Relaxed structures from a DFT study of interstitial Ar in LiNbO3 (R3c)

They can include metastable forms and reference structures, such as a clean host or a free molecule. Learned potentials proposed many of the starting structures, and made any amorphous part.

A periodic cell (ArLi16Nb16O48, charge +3, atomic moments summing to 0.9 μB), relaxed in r2SCAN with forces of up to 0.81 eV/Å left:
81
Lattice="-5.1376 -8.8986 0 -10.2753 0 0 -5.1376 -2.9662 -9.2559" pbc="T T T"
Li -15.454 -11.818 -9.195
Li -10.239 -11.823 -9.163
O -13.266 -8.443 -9.231
Li -7.696 -7.341 -9.122
Nb -12.822 -10.495 -8.518
Nb -17.956 -10.315 -8.491
Nb -15.325 -5.924 -8.475
Nb -10.276 -5.912 -8.461
O -9.316 -10.634 -7.57
O -14.434 -10.464 -7.559
O -17.3 -8.815 -7.57
O -14.365 -7.33 -7.556
O -9.251 -7.266 -7.603
O -6.758 -6.116 -7.595
O -6.686 -2.913 -7.581
O -11.763 -2.779 -7.641
O -11.91 -6.148 -7.48
O -14.668 -4.429 -7.529
O -9.603 -4.372 -7.55
O -11.737 -9.165 -7.399
Li -12.739 -4.381 -7.236
Li -9.938 -8.966 -6.871
Li -7.714 -4.473 -6.92
Li -15.431 -8.87 -6.828
Nb -12.583 -7.832 -6.464
Nb -7.691 -7.331 -6.195
Nb -10.303 -2.935 -6.176
Nb -5.196 -2.946 -6.153
O -16.093 -10.28 -5.282
O -13.794 -8.743 -5.305
O -8.739 -8.701 -5.293
O -16.333 -7.586 -5.264
Ar -13.929 -5.905 -5.331
O -8.396 -5.82 -5.284
O -11.342 -4.272 -5.275
O -8.611 -3.073 -5.268
O -10.931 -10.369 -5.178
O -11.216 -7.55 -5.213
O -6.124 -4.327 -5.233
O -13.728 -3.057 -5.216
Li -10.335 -5.898 -4.786
Li -7.692 -10.174 -4.607
Li -12.855 -10.316 -4.49
Li -5.633 -5.999 -4.291
Nb -15.415 -8.883 -3.859
Nb -7.787 -4.34 -3.902
Nb -10.219 -8.87 -3.83
Nb -12.849 -4.077 -3.805
O -12.02 -5.772 -3.099
O -11.937 -9.058 -2.97
O -14.804 -7.261 -2.999
O -9.25 -1.291 -2.976
O -6.797 -9.031 -2.944
O -9.614 -7.305 -2.946
O -6.794 -5.666 -2.863
O -9.409 -4.585 -2.922
O -4.181 -4.521 -2.92
O -7.067 -2.914 -2.864
O -11.979 -2.783 -2.872
O -4.086 -1.319 -2.937
Li -7.682 -7.36 -2.408
Li -12.96 -7.44 -2.34
Li -10.151 -2.857 -2.156
Li -5.13 -2.902 -2.211
Nb -10.641 -5.867 -1.797
Nb -5.099 -5.899 -1.522
Nb -2.523 -1.444 -1.463
Nb -7.68 -1.331 -1.537
Li -7.545 -4.113 -1.145
O -8.752 -6.345 -0.819
O -13.568 -8.749 -0.665
O -11.314 -7.282 -0.729
O -6.154 -7.244 -0.663
O -5.746 -4.312 -0.674
O -8.724 -2.732 -0.684
O -13.724 -6.051 -0.623
O -10.923 -4.411 -0.647
O -3.525 -2.797 -0.622
O -11.146 -1.621 -0.572
O -6.064 -1.62 -0.575
O -8.417 -8.876 -0.548

A periodic cell (ArLi16Nb16O48, charge +3, atomic moments summing to 0.9 μB), relaxed in r2SCAN with forces of up to 0.40 eV/Å left:
81
Lattice="-5.1376 -8.8986 0 -10.2753 0 0 -5.1376 -2.9662 -9.2559" pbc="T T T"
Li -5.175 -2.975 -9.241
Li -13.358 -7.518 -9.061
Nb -12.853 -10.389 -8.595
Nb -18.01 -10.346 -8.573
Nb -15.516 -5.881 -8.553
Nb -10.382 -5.563 -8.641
O -9.786 -7.667 -8.295
O -9.411 -10.563 -7.719
O -14.53 -10.524 -7.709
O -17.405 -8.757 -7.683
O -12.227 -8.79 -7.75
O -11.933 -6.05 -7.709
O -6.9 -6.125 -7.664
O -14.76 -4.37 -7.702
O -9.516 -4.231 -7.691
O -11.866 -2.796 -7.706
O -6.725 -2.827 -7.709
O -14.502 -7.241 -7.64
O -9.415 -6.932 -7.23
Li -15.409 -8.895 -7.09
Li -12.89 -4.426 -6.96
Li -10.417 -9.062 -6.897
Li -7.675 -4.43 -6.922
Nb -12.872 -7.443 -6.251
Nb -10.258 -2.954 -6.266
Nb -5.133 -2.955 -6.284
Nb -7.561 -7.44 -6.125
O -16.181 -10.283 -5.432
O -10.935 -10.305 -5.407
O -13.817 -8.842 -5.413
O -8.651 -8.773 -5.356
O -11.172 -7.612 -5.398
O -13.511 -5.87 -5.398
O -11.258 -4.299 -5.4
O -6.16 -4.3 -5.414
O -13.761 -3.167 -5.361
O -8.625 -3.13 -5.35
O -16.175 -7.557 -5.292
O -8.351 -5.882 -5.347
Li -15.385 -5.825 -4.841
Li -10.263 -5.933 -4.677
Li -7.633 -1.507 -4.678
Li -2.662 -1.526 -4.653
Nb -15.465 -9.097 -4.049
Nb -10.281 -8.863 -3.965
Nb -12.827 -4.466 -3.971
Nb -7.696 -4.469 -3.961
O -11.94 -9.124 -3.083
O -14.483 -7.574 -3.133
O -9.602 -7.352 -3.067
O -6.636 -5.869 -3.142
O -11.824 -5.82 -3.105
O -4.249 -4.71 -3.073
O -9.359 -4.63 -3.059
O -12.2 -2.924 -3.051
O -7.013 -2.911 -3.091
O -9.312 -1.465 -3.073
O -4.113 -1.344 -3.098
O -6.763 -9.077 -3.037
Li -5.075 -2.952 -2.813
Li -12.634 -7.478 -2.349
Li -7.742 -7.412 -2.33
Li -10.33 -3.027 -2.299
Nb -4.953 -6.351 -1.966
Nb -10.288 -5.907 -1.664
Nb -7.834 -1.46 -1.676
Nb -2.638 -1.499 -1.635
Ar -6.373 -4.404 -0.969
O -13.571 -8.826 -0.774
O -8.408 -8.84 -0.769
O -6.115 -7.296 -0.811
O -11.332 -7.237 -0.768
O -8.632 -6.152 -0.772
O -13.757 -6.095 -0.815
O -10.939 -4.368 -0.755
O -3.682 -2.866 -0.729
O -8.718 -2.816 -0.71
O -11.239 -1.679 -0.735
O -6.082 -1.526 -0.726
Li -12.826 -4.465 -0.186
Li -10.292 -8.699 -0.072

A periodic cell (ArLi38Nb38O114), relaxed in r2SCAN:
191
Lattice="7.7065 10.3818 4.6279 12.8441 -1.4831 -4.6279 -5.1376 11.8649 -4.6279" pbc="T T T"
O 8.422 8.935 -7.694
O 6.144 10.495 -7.682
O 8.604 11.693 -7.649
Li 7.695 13.347 -6.953
Li 5.144 8.89 -6.947
Li 10.291 8.896 -6.936
Nb 10.381 14.802 -6.293
Nb 10.272 5.948 -6.216
Nb 7.708 10.342 -6.239
Nb 2.567 10.375 -6.234
O 12.188 3.024 -5.354
O 9.284 4.571 -5.354
O 6.819 5.758 -5.359
O 4.436 7.479 -5.362
O 9.568 7.481 -5.36
O 6.704 8.972 -5.377
O 11.852 9.016 -5.384
O 4.251 10.217 -5.367
O 9.417 10.198 -5.388
O 1.866 11.912 -5.355
O 4.027 13.495 -5.393
O 6.525 14.184 -5.4
O 12.058 14.56 -5.409
O 10.159 16.446 -5.437
O 11.951 5.762 -5.344
O 1.583 9.022 -5.349
O -0.892 10.209 -5.345
O 12.164 11.892 -5.346
O 9.253 13.569 -5.332
O 7.054 11.766 -5.248
Ar 7.723 16.311 -5.231
O 11.998 18.051 -5.222
Li 10.291 2.946 -4.767
Li 5.131 11.893 -4.659
Li 2.561 7.411 -4.609
Li 7.697 7.421 -4.617
Li 12.837 7.433 -4.643
Li -5.119 11.856 -4.613
Li -0.006 11.86 -4.61
Li 10.273 11.88 -4.628
Li 12.832 16.309 -4.634
Nb 10.251 -0.064 -3.978
Nb 7.661 4.495 -3.951
Li 5.161 14.833 -3.959
Nb 12.878 4.46 -3.931
Nb 0 8.891 -3.911
Nb 5.135 8.917 -3.931
Nb 10.264 8.938 -3.946
Nb -2.571 13.322 -3.919
Nb 2.561 13.334 -3.93
Nb 7.727 13.344 -3.901
Nb 12.857 13.341 -3.921
Nb 10.263 17.808 -3.895
Nb 15.425 17.785 -3.926
O 10.963 1.538 -3.187
O 8.623 3.036 -3.107
O 6.016 4.28 -3.056
O 11.161 4.269 -3.07
O 6.097 7.531 -3.072
O 11.291 7.573 -3.137
O 13.74 8.768 -3.062
O -1.572 11.974 -3.051
O 8.692 11.957 -3.053
O 13.857 11.968 -3.056
O 0.881 13.172 -3.052
O 11.171 13.172 -3.055
O -1.838 14.862 -3.053
O 3.359 14.863 -3.051
O 1.022 16.413 -3.061
O 3.439 17.617 -3.066
O 10.98 19.363 -3.058
O 8.606 -0.174 -3.045
O 5.822 1.559 -3.047
O 3.551 3.081 -3.042
O 13.866 3.104 -3.036
O 3.252 5.995 -3.038
O 8.396 5.978 -3.022
O 13.513 6.009 -3.033
O 0.994 7.537 -3.036
O -1.675 8.721 -3.032
O 3.455 8.734 -3.047
O 8.592 8.711 -3.043
O 0.694 10.436 -3.048
O 16.107 10.444 -3.05
O 5.818 10.453 -3.043
O 10.962 10.456 -3.049
O 3.56 11.989 -3.041
O 16.298 13.192 -3.018
O 5.989 13.261 -3.006
O 13.527 14.881 -3.039
O 6.01 16.368 -2.951
O 11.268 16.436 -3.004
O 16.417 16.424 -3.046
O 13.757 17.61 -3.038
O 8.387 14.812 -2.926
O 8.648 17.647 -2.934
Li 7.658 1.458 -2.297
Li 0.016 5.934 -2.287
Li 5.123 5.928 -2.314
Li 15.441 5.91 -2.34
Li 10.293 5.973 -2.338
Li 2.573 10.39 -2.302
Li 7.707 10.38 -2.311
Li 12.844 10.422 -2.309
Li 0.044 14.806 -2.304
Li 10.285 14.828 -2.283
Li 15.406 14.842 -2.306
Li 7.713 19.284 -2.269
Nb 10.204 2.899 -1.852
Li 5.137 14.826 -1.878
Nb 12.834 7.521 -1.66
Nb 0.024 2.951 -1.59
Nb 5.124 2.954 -1.605
Nb 2.588 7.435 -1.61
Nb 7.667 7.449 -1.614
Nb 18.046 7.418 -1.622
Nb 0.02 11.857 -1.605
Nb 5.152 11.88 -1.604
Nb 10.29 11.873 -1.6
Nb 15.401 11.876 -1.597
Nb 2.581 16.308 -1.607
Nb 7.706 16.31 -1.603
Nb 12.816 16.324 -1.613
Nb 5.14 20.756 -1.596
O 4.448 4.512 -0.762
O 6.68 6.028 -0.776
O 11.53 6.494 -0.799
O 6.986 8.997 -0.75
O 17.304 8.995 -0.774
O 12.189 9.094 -0.78
O 17.097 11.687 -0.767
O 1.746 20.601 -0.756
O 1.885 0.06 -0.72
O 4.14 1.587 -0.736
O 1.699 2.794 -0.714
O 6.78 2.816 -0.703
O 9.719 4.402 -0.692
O 1.575 6.071 -0.722
O 14.455 7.192 -0.698
O 4.254 7.258 -0.734
O 1.89 8.961 -0.723
O 4.153 10.512 -0.725
O 9.297 10.496 -0.742
O 14.447 10.507 -0.707
O 19.591 10.478 -0.742
O 1.697 11.685 -0.739
O 6.832 11.714 -0.746
O 11.957 11.736 -0.72
O 4.471 13.398 -0.676
O 9.596 13.405 -0.722
O 14.706 13.418 -0.745
O 1.623 14.924 -0.74
O 6.704 14.973 -0.66
O 11.854 14.958 -0.717
O 4.237 16.128 -0.68
O 9.365 16.129 -0.699
O 1.886 17.839 -0.737
O 7.023 17.854 -0.712
O 4.161 19.378 -0.737
O 9.209 7.259 -0.604
Li 2.593 4.466 -0.019
Li 7.733 4.463 -0.03
Li 5.142 8.914 0.016
Li 10.289 8.886 -0.016
Li 15.411 8.875 -0.002
Li 2.585 13.337 0.021
Li 7.698 13.367 0.022
Li 12.841 13.361 0.023
Li 5.148 17.796 0.016
Nb 5.191 5.917 0.67
Nb 10.282 5.931 0.732
Nb 2.601 10.389 0.706
Nb 7.732 10.394 0.699
Nb 12.844 10.388 0.712
Nb 10.269 14.83 0.72
Nb 5.149 14.838 0.791
O 3.489 5.714 1.482
O 10.972 7.448 1.639
O 5.83 7.476 1.581
O 3.568 9.017 1.601
O 8.711 9.031 1.585
O 13.838 9.023 1.585
O 6.05 10.24 1.553
O 11.175 10.195 1.595
O 8.415 11.934 1.58
O 6.137 13.457 1.62
O 8.6 14.654 1.599
O 5.846 16.376 1.63
Li 7.727 7.415 2.306
Li 5.142 11.873 2.311
Li 10.285 11.858 2.327

A periodic cell (ArLi38Nb38O114, charge +2), relaxed in r2SCAN:
191
Lattice="7.7065 10.3818 4.6279 12.8441 -1.4831 -4.6279 -5.1376 11.8649 -4.6279" pbc="T T T"
O 8.383 8.954 -7.68
O 6.149 10.508 -7.661
O 8.647 11.692 -7.676
Li 7.691 13.341 -6.953
Li 10.271 8.842 -6.913
Li 5.181 8.908 -6.868
Nb 10.473 14.384 -6.61
Nb 10.287 5.912 -6.219
Nb 2.595 10.428 -6.184
Nb 7.725 10.368 -6.237
Ar 9.084 16.337 -5.553
O 11.974 14.579 -5.476
O 12.175 3.009 -5.369
O 11.975 5.74 -5.354
O 9.614 7.469 -5.353
O 1.609 9.036 -5.363
O -0.888 10.207 -5.363
O 9.408 10.193 -5.358
O 7.047 11.924 -5.372
O 12.164 11.896 -5.357
O 9.322 13.456 -5.425
O 6.805 14.615 -5.373
O 11.733 17.945 -5.382
O 9.327 4.553 -5.322
O 6.947 5.791 -5.3
O 6.746 9.042 -5.323
O 11.871 8.997 -5.341
O 4.264 10.223 -5.302
O 1.89 11.957 -5.34
O 4.156 13.465 -5.339
O 4.554 7.475 -5.248
Li 2.605 7.408 -4.65
Li 12.746 16.28 -4.727
Li 10.302 2.945 -4.628
Li 7.761 7.446 -4.575
Li 12.864 7.398 -4.621
Li 10.286 11.84 -4.585
Li 0.048 11.852 -4.612
Li 5.16 11.867 -4.596
Li 15.325 20.705 -4.635
Li 7.223 16.202 -4.391
Nb -2.626 13.093 -4.088
Nb 12.858 4.433 -3.963
Nb 10.278 0.002 -3.904
Nb 7.737 4.448 -3.877
Nb 0.009 8.894 -3.912
Nb 5.159 8.917 -3.877
Nb 10.276 8.907 -3.924
Nb 7.704 13.318 -3.939
Nb 2.593 13.354 -3.898
Nb 12.825 13.361 -3.92
Nb 15.39 17.769 -3.896
Nb 10.263 18.062 -3.897
O 10.903 16.098 -3.69
O -1.659 14.666 -3.177
O 5.839 1.554 -3.052
O 13.92 3.017 -3.148
O 13.546 5.981 -3.065
O 1.01 7.534 -3.059
O -1.572 11.903 -3.069
O 8.719 11.986 -3.058
O 11.153 13.156 -3.063
O 8.304 14.919 -3.077
O 8.609 17.661 -3.051
O 8.613 -0.126 -3.011
O 10.979 1.546 -3.045
O 3.578 3.088 -3.039
O 8.724 3.06 -3.031
O 6.063 4.268 -3.016
O 11.217 4.257 -3.028
O 3.267 5.994 -3.046
O 8.42 5.973 -2.987
O 6.154 7.539 -3.003
O 11.272 7.523 -3.037
O -1.661 8.711 -3.038
O 3.481 8.747 -3.014
O 8.613 8.711 -3.031
O 13.74 8.727 -3.028
O 0.708 10.43 -3.042
O 10.97 10.43 -3.034
O 5.862 10.458 -3.017
O 16.092 10.467 -3.038
O 3.584 11.993 -3.032
O 13.831 12.031 -3.037
O 0.917 13.131 -3.037
O 6.046 13.165 -3.047
O 16.309 13.181 -3.04
O 3.253 14.911 -3.03
O 13.427 14.951 -3.029
O 0.998 16.421 -3.04
O 16.409 16.427 -3.023
O 6.045 16.48 -2.99
O 13.745 17.615 -2.984
O 3.408 17.66 -3.028
O 11.065 19.496 -3.027
Li 15.499 5.984 -2.651
O 11.188 16.87 -2.481
Li 10.188 14.777 -2.355
Li 7.697 1.493 -2.286
Li 0.024 5.92 -2.331
Li 5.141 5.917 -2.295
Li 10.291 5.915 -2.301
Li 2.583 10.399 -2.296
Li 7.729 10.391 -2.29
Li 12.863 10.411 -2.293
Li 0.199 14.752 -2.296
Li 5.136 14.827 -2.29
Li 15.432 14.815 -2.307
Li 7.734 19.297 -2.294
Nb 5.173 20.643 -1.667
Nb 0.012 2.937 -1.607
Nb 5.14 2.936 -1.596
Nb 10.262 2.943 -1.622
Nb 2.577 7.439 -1.622
Nb 7.689 7.421 -1.593
Nb 12.776 7.442 -1.623
Nb 17.953 7.437 -1.608
Nb -0.003 11.839 -1.606
Nb 5.153 11.869 -1.588
Nb 10.286 11.862 -1.596
Nb 15.425 11.896 -1.596
Nb 2.579 16.324 -1.575
Nb 7.708 16.33 -1.594
Nb 12.967 16.301 -1.484
O 4.153 1.527 -0.791
O 1.58 6.058 -0.77
O 1.701 2.738 -0.743
O 6.816 2.784 -0.715
O 4.451 4.488 -0.73
O 9.613 4.507 -0.714
O 6.712 6.049 -0.703
O 11.849 6.059 -0.708
O 4.229 7.221 -0.699
O 9.385 7.257 -0.718
O 14.479 7.303 -0.672
O 1.891 8.956 -0.715
O 7.012 8.953 -0.711
O 12.145 8.97 -0.724
O 17.287 8.97 -0.716
O 4.149 10.517 -0.725
O 9.273 10.508 -0.733
O 14.407 10.536 -0.737
O 19.556 10.487 -0.725
O 1.682 11.693 -0.729
O 6.823 11.693 -0.709
O 11.952 11.696 -0.719
O 17.091 11.688 -0.716
O 4.465 13.425 -0.731
O 9.609 13.422 -0.748
O 14.745 13.446 -0.729
O 11.92 14.947 -0.678
O 1.581 14.957 -0.713
O 6.712 14.968 -0.722
O 9.356 16.119 -0.705
O 4.241 16.16 -0.705
O 1.855 17.853 -0.705
O 7.03 17.882 -0.737
O 4.142 19.38 -0.726
O 1.629 20.545 -0.715
Li 2.534 4.45 -0.268
Li 7.686 4.425 0.016
Li 5.105 8.898 0.019
Li 10.265 8.934 -0.007
Li 15.409 9.024 0.008
Li 12.869 13.336 0.032
Li 2.577 13.369 0.017
Li 7.725 13.356 0.007
Li 5.155 17.793 0.044
Nb 5.151 5.906 0.706
Nb 10.186 5.948 0.696
Nb 2.554 10.428 0.702
Nb 7.702 10.373 0.717
Nb 12.852 10.389 0.724
Nb 5.154 14.824 0.717
Nb 10.296 14.832 0.708
O 3.455 5.691 1.627
O 5.773 7.45 1.611
O 10.983 7.478 1.569
O 8.695 8.998 1.572
O 13.864 9.04 1.597
O 3.584 9.058 1.555
O 6.032 10.195 1.615
O 11.168 10.196 1.577
O 8.401 11.91 1.582
O 6.138 13.459 1.589
O 8.626 14.633 1.595
O 5.834 16.373 1.589
Li 10.295 11.861 2.23
Li 5.134 11.873 2.334
Li 7.648 7.44 2.354
O 9.524 10.369 3.843

A periodic cell (ArLi38Nb38O114, charge -1, atomic moments summing to 0.9 μB), relaxed in r2SCAN:
191
Lattice="7.7065 10.3818 4.6279 12.8441 -1.4831 -4.6279 -5.1376 11.8649 -4.6279" pbc="T T T"
O 8.422 8.93 -7.691
O 6.144 10.479 -7.686
O 8.598 11.691 -7.653
Li 5.144 8.887 -6.947
Li 10.295 8.896 -6.938
Li 7.696 13.339 -6.945
Nb 10.377 14.795 -6.302
Nb 10.272 5.949 -6.216
Nb 7.708 10.341 -6.245
Nb 2.565 10.376 -6.241
O 12.179 3.017 -5.358
O 9.287 4.572 -5.351
O 6.82 5.76 -5.359
O 4.433 7.479 -5.363
O 9.568 7.482 -5.364
O 1.583 9.015 -5.353
O 6.702 8.969 -5.38
O 11.853 9.025 -5.39
O 4.251 10.221 -5.369
O 9.416 10.203 -5.395
O 1.857 11.903 -5.36
O 4.013 13.508 -5.353
O 6.524 14.174 -5.398
O 12.055 14.563 -5.411
O 10.147 16.44 -5.439
O 11.953 5.764 -5.349
O -0.887 10.212 -5.337
O 12.163 11.895 -5.346
O 9.254 13.566 -5.336
O 7.052 11.758 -5.248
Ar 7.704 16.321 -5.245
O 12 18.039 -5.225
Li 10.294 2.943 -4.765
Li 5.128 11.908 -4.674
Li 2.559 7.41 -4.613
Li 7.698 7.424 -4.617
Li 12.834 7.436 -4.644
Li -5.117 11.851 -4.62
Li -0.003 11.867 -4.606
Li 10.27 11.887 -4.627
Li 12.833 16.302 -4.631
Nb 10.258 -0.065 -3.976
Nb 12.885 4.439 -3.961
Nb 10.27 8.945 -3.952
Li 5.121 14.814 -3.985
Nb 7.661 4.493 -3.949
Nb 0.005 8.894 -3.913
Nb 5.139 8.925 -3.936
Nb -2.578 13.309 -3.93
Nb 2.589 13.329 -3.945
Nb 12.862 13.345 -3.928
Nb 7.716 13.353 -3.913
Nb 10.265 17.803 -3.901
Nb 15.424 17.783 -3.928
O 10.971 1.511 -3.172
O 5.812 1.562 -3.056
O 8.619 3.035 -3.099
O 6.011 4.286 -3.062
O 11.156 4.276 -3.054
O 6.093 7.531 -3.076
O 11.284 7.587 -3.134
O 3.457 8.747 -3.053
O 13.742 8.789 -3.06
O 16.114 10.45 -3.05
O 10.96 10.466 -3.054
O -1.576 11.97 -3.053
O 8.688 11.964 -3.059
O 13.858 11.972 -3.056
O 0.876 13.16 -3.06
O 11.172 13.178 -3.06
O -1.842 14.853 -3.057
O 1.015 16.415 -3.061
O 3.43 17.624 -3.051
O 10.984 19.355 -3.056
O 8.603 -0.179 -3.048
O 3.54 3.086 -3.046
O 13.868 3.094 -3.041
O 3.249 6 -3.043
O 8.399 5.98 -3.022
O 13.472 6.022 -3.001
O 0.997 7.536 -3.037
O -1.673 8.717 -3.034
O 8.591 8.715 -3.05
O 0.7 10.427 -3.042
O 5.824 10.456 -3.043
O 3.559 11.978 -3.03
O 16.3 13.197 -3.019
O 5.986 13.261 -3
O 3.345 14.861 -3.026
O 13.529 14.884 -3.039
O 11.27 16.431 -3.005
O 16.416 16.422 -3.043
O 13.754 17.611 -3.034
O 8.388 14.815 -2.936
O 6.021 16.362 -2.947
O 8.649 17.647 -2.941
Li 15.421 5.902 -2.353
Li 7.663 1.455 -2.298
Li 0.02 5.936 -2.292
Li 5.12 5.927 -2.315
Li 10.307 5.987 -2.332
Li 2.575 10.392 -2.297
Li 7.711 10.387 -2.316
Li 12.838 10.427 -2.302
Li 0.053 14.799 -2.316
Li 10.283 14.829 -2.288
Li 15.406 14.843 -2.303
Li 7.705 19.28 -2.277
Nb 10.228 2.946 -1.88
Li 5.141 14.832 -1.887
Nb 12.866 7.505 -1.677
Nb 0.022 2.947 -1.599
Nb 5.127 2.943 -1.615
Nb 2.595 7.443 -1.616
Nb 18.039 7.415 -1.623
Nb 7.665 7.453 -1.62
Nb 0.03 11.873 -1.617
Nb 5.153 11.882 -1.605
Nb 10.285 11.879 -1.608
Nb 15.405 11.876 -1.597
Nb 2.587 16.319 -1.612
Nb 7.699 16.311 -1.613
Nb 12.819 16.328 -1.612
Nb 5.154 20.739 -1.61
O 4.449 4.511 -0.771
O 6.68 6.029 -0.779
O 11.53 6.535 -0.771
O 6.98 9.003 -0.757
O 17.297 8.986 -0.78
O 12.19 9.111 -0.782
O 17.1 11.69 -0.764
O 1.742 20.6 -0.755
O 1.886 0.057 -0.719
O 4.135 1.588 -0.738
O 1.693 2.793 -0.715
O 6.768 2.819 -0.698
O 9.7 4.425 -0.657
O 1.601 6.088 -0.708
O 14.478 7.202 -0.693
O 4.264 7.265 -0.745
O 1.89 8.968 -0.721
O 4.158 10.512 -0.721
O 9.297 10.497 -0.744
O 14.457 10.512 -0.705
O 19.581 10.472 -0.745
O 1.701 11.691 -0.739
O 6.833 11.718 -0.748
O 11.952 11.748 -0.727
O 4.469 13.401 -0.676
O 9.589 13.41 -0.728
O 14.711 13.422 -0.746
O 1.619 14.932 -0.739
O 6.706 14.971 -0.66
O 11.857 14.958 -0.721
O 4.24 16.133 -0.676
O 9.365 16.129 -0.709
O 1.878 17.844 -0.73
O 7.024 17.852 -0.712
O 4.155 19.383 -0.723
O 9.196 7.269 -0.598
Li 2.601 4.458 -0.022
Li 7.733 4.462 -0.021
Li 5.141 8.914 0.017
Li 10.309 8.875 -0.033
Li 15.416 8.88 0.003
Li 2.585 13.348 0.014
Li 7.7 13.365 0.02
Li 12.841 13.358 0.024
Li 5.148 17.803 0.008
Nb 5.186 5.911 0.662
Nb 10.278 5.911 0.708
Nb 2.601 10.396 0.703
Nb 7.729 10.387 0.694
Nb 12.831 10.37 0.694
Nb 10.266 14.836 0.713
Nb 5.15 14.841 0.79
O 3.486 5.714 1.478
O 5.823 7.475 1.575
O 3.559 9.016 1.598
O 8.7 9.032 1.59
O 13.835 9.019 1.583
O 6.047 10.238 1.55
O 11.168 10.2 1.599
O 8.412 11.933 1.576
O 6.133 13.452 1.616
O 8.598 14.657 1.597
O 5.849 16.375 1.632
O 10.956 7.447 1.668
Li 7.723 7.411 2.307
Li 5.143 11.868 2.315
Li 10.282 11.854 2.328
